In the lab, PtSi (Pnma) shows a formation enthalpy of -120 kJ/mol (298.15 K). Within HSE06, PtSi (platinum silicide) in Pmmn is found to have a heat of formation of -0.66 eV atom⁻¹.

Rb2CaBr2I2 in I4/mmm was studied in rSCAN, where its heat of formation equals -2.09 eV atom⁻¹.

Within PET-MAD-S 1.6 (machine-learned potential), PbAg2SnS4 in I222 (relaxed from I222 variant 1) is found to have a heat of formation of -0.41 eV atom⁻¹.

C26H10N4Te4 in P-1 was studied in r²SCAN+D3(BJ), where its heat of formation equals 0.24 eV atom⁻¹.

LaSr3Pd in I4mm was studied in r2SCAN, where its heat of formation equals -0.21 eV atom⁻¹.

Co2PtCu4 in P1 was studied in BEEF-vdW (remark: doubtful: it includes the strain energy of another functional's geometry), where its heat of formation equals 0.06 eV atom⁻¹.

Fe5Ni6Sn in C2/m was studied in r2SCAN, where its heat of formation equals -0.05 eV atom⁻¹.

Within LDA, PbSnHgSe3 in Imm2 (remark: doubtful: it includes the strain energy of another functional's geometry) is found to have a heat of formation of -0.33 eV atom⁻¹.